Calculated properties

compound	space group	case	method	volume [Å³/atom]	experiment
paraelectric SBT	I4/mmm	at 2 GPa	PBEsol	13.1	SrBi2Ta2O9 (I4/mmm) at ambient pressure: volume = 13.85 Å³/atom (diffraction)